Calculated properties

Formula, Symmetry, System, Functional, Average volume per atom [A^3/atom], measured
zinc-blende SiGe, F-43m, -, r2SCAN, 21.3, -
Na2CuSbS4, I-42m, -, r2SCAN, 24.3, -
ordered LiIn0.5Al0.5S2, I-42m, -, PET-MAD-S 1.6 (machine-learned potential), 21.1, -
ordered Hf0.5Ti0.5Se2, P2/m, pressurized to 4 GPa, vdW-DF2, 23.8, -
InAl2As3, Imm2, pressurized to 1 GPa, LDA, 23.7, -
fluorite-type CoSi2, Fm-3m, -, GFN1-xTB (tight binding), 13.7, volume 12.87 Å³/atom (diffraction)
CuAl, P6/mmm, -, SCAN, 14.5, CuAl (C2/m): volume 14.03 Å³/atom (diffraction)
wurtzite GaP, -, -, r2SCAN, 20.2, GaP (F-43m): volume 20.24 Å³/atom (diffraction)
Fe6Co2NiSi3, Imm2, -, HSE06, 11.2, -
NbTi5C3N3, P4mm, -, r2SCAN+SOC, 10.0, -
ordered Sc0.75In0.25N, Pm-3m, -, optB86b-vdW, 11.7, -
La2S2Se, Immm, -, LDA, 31.5, -
ordered In0.5Ga0.5AsO4, P-1, -, r2SCAN, 10.1, -
D019 Ni3Sn, -, "biaxial ε∥ = -1.6%, (10-10) plane", r2SCAN, 12.3, unstrained Ni3Sn (P63/mmc): volume 12.89 Å³/atom (diffraction)
LiTiTe2, P-3m1, -, HSE06, 24.2, -
Sc2RuNi, P4/mmm, pressurized to 5 GPa, PBEsol, 15.0, -